DFT results

crystal & symmetry & case & lab value & theory & remark & result \\
\hline
CuIn2PS2 & I-4m2, #119 & As-for-S substitution (AsS), 10% As substitution & - & DFT-PBEsol & - & calculated energy gap between occupied and unoccupied states 0.000 eV \\
alpha-GeSe & - & two-dimensional crystal, 3 ML & GeSe (Pnma): smallest direct gap = 1.52 eV (nanostructure, 4 layers, diffuse reflectance) & DFT-r2SCAN & - & calculated direct gap Eg,dir 1.159 eV \\
cubic YSn3 & - & (111) surface plane, d_slab = 10.7 Å & - & DFT-r2SCAN & - & calculated Eg 0.0 eV \\
TiPBr & P3m1, #156 & two-dimensional crystal, 3 ML & - & DFT (LDA) & doubtful & IP 4.8 eV \\
Al3Ag & Pm-3m, #221 & (111) surface plane, d_slab = 11.6 Å & - & DFT-r2SCAN & - & density of states within about 0.2 eV of the Fermi energy 0.394 states/eV per atom \\
Ti2SnN3Br & P4/mmm & (110) surface, 8.6 Å film & - & DFT-PBEsol & - & density of states within about 0.2 eV of the Fermi energy 0.285 states/eV per atom \\
CSi3 & P3m1 & neutral Si vacancy (next to 3 C), 36-atom cell & - & r2SCAN+D4 & - & density of states within about 0.4 eV of the Fermi energy 0.115 states/eV per atom \\
B3PN2 & Cmc2_1, #36 & - & - & DFT-PBEsol & - & hole effective mass (harmonic mean over directions) 0.714 m_0 \\
HfTaC2 & R-3m & (11-20) surface, 9.5 Å film & - & DFT (LDA) & doubtful & density of states within about 0.2 eV of the Fermi energy 0.365 states/eV per atom \\
Li2CrO4 & Cmcm & neutral Li vacancy (6-fold site), 28-atom cell & - & r2SCAN+rVV10 & - & largest single-site spin moment (m_max) 0.153 Bohr magnetons \\
CdMnCl4 & C2/m, #12 & two-dimensional crystal, thickness 1 layer & - & DFT-HSE06 & - & net magnetization 0.8 μ_B/atom \\
WB & C2/c, #15 & neutral missing B atom (VB), 32-atom supercell, W-rich conditions & - & DFT-PBE & - & defect formation enthalpy ΔHf -0.3 eV \\
Mg4Zn3HgSe2Te6 & Cm, #8 & - & - & PBEsol+D3(BJ) & - & hole effective mass (harmonic mean over directions) 0.593 m_0 \\
TaNbN2 & P-6m2, #187 & (11-20) surface plane, d_slab = 4.4 Å & - & DFT-PBEsol & - & E_vac − EF 3.7 eV \\
HfTiGeSi3 & C2, #5 & - & - & DFT-r2SCAN & - & density of states within about 0.4 eV of the Fermi energy 0.326 states/eV per atom \\
Ta2NbSi6 & C222, #21 & - & - & DFT-PBE & - & formation energy from the elements -0.5 eV/atom \\
AgAuPdSn & Pmn2_1, #31 & (100) surface plane, d_slab = 7.0 Å & - & PET-OMat-S (machine-learned potential) & - & specific surface energy 0.6 J/m² \\
WMo & Imma, #74 & (001) surface plane, d_slab = 13.3 Å & - & DFT (LDA) & doubtful: it includes the strain energy of another functional's geometry & specific surface energy 3.4 J/m² \\
Ta3NbC4 & Cmmm, #65 & Pb-for-Ta substitution (PbTa) (site 2 of 2), site fraction 1/12 & - & DFT-PBEsol & - & density of states within about 0.4 eV of the Fermi energy 0.332 states/eV per atom \\
HfTi2VO8 & Pm, #6 & neutral missing O atom (Va(O)) (site 6 of 8), supercell size: 24 atoms & - & DFT-HSE06 & doubtful & calculated max. energy gap near EF 1.941 eV; calculated energy gap between occupied and unoccupied states 1.941 eV; total spin moment per cell 2 Bohr magnetons; largest single-site spin moment (m_max) 0.987 Bohr magnetons \\
HfNi2Si2 & I4/mmm, #139 & (100) surface plane, d_slab = 5.6 Å & - & DFT-PBE & - & E_vac − EF 4.7 eV \\
W2MoSi6 & Immm & (010) surface, 7.9 Å film & - & PET-OMAD-S (machine-learned potential) & - & specific surface energy 2.5 J/m² \\
wurtzite InSb & P63mc & (11-20) surface, 7.0 Å film & - & PET-OMAD-S (machine-learned potential) & - & specific surface energy 0.4 J/m² \\
GeSi2N4 & Imma, #74 & C-for-N substitution (CN) (next to 1 Ge and 3 Si), 12.5% C substitution & - & DFT-PBEsol & - & a 5.612 Å; lattice parameter b 5.682 Å; lattice parameter c 7.933 Å; doped-site bond distance d_avg, averaged over the 4 nearest neighbours 1.940 Å; relative change in volume per atom 2.104 % \\
8H-ZnS & - & - & band gap = 3.83 eV (8H) & HSE06@PBE & - & calculated max. energy gap near EF 3.450 eV; calculated energy gap between occupied and unoccupied states 3.450 eV \\
Bi2Sb2SeS3Te2 & Pm, #6 & - & - & PET-MAD-S 1.6+D3(BJ) (machine-learned potential) & - & compression modulus 35 GPa \\
InSe & Pnnm, #58 & (010) surface plane, d_slab = 5.6 Å & bulk InSe (phase not stated): band gap = 1.32 eV (0 K) & HSEsol & - & calculated Eg 0.0 eV \\
Cs2NiO2 & I4/mmm, #139 & - & - & DFT-PBEsol & - & V/N 25 Å3/atom \\
B2 CsCl & - & (110) surface plane, d_slab = 23.0 Å & - & PBE+D3(BJ) & doubtful: it includes the strain energy of another functional's geometry & specific surface energy 0.3 J/m² \\
bcc V & - & (110) surface plane, d_slab = 16.7 Å & V (Im-3m): work function = 4.3 eV (bulk) & DFT-PBE & - & E_vac − EF 4.8 eV \\
KAg3Se2 & C2/m, #12 & - & volume = 23.98 Å³/atom (diffraction) & DFT-PBE & - & V/N 25 Å3/atom \\
Ni2Au2In3Sn3 & P3m1, #156 & Ga-for-Sn substitution (GaSn) (site 3 of 3), 16.7% Ga substitution & - & DFT-r2SCAN & - & density of states within about 0.4 eV of the Fermi energy 0.335 states/eV per atom \\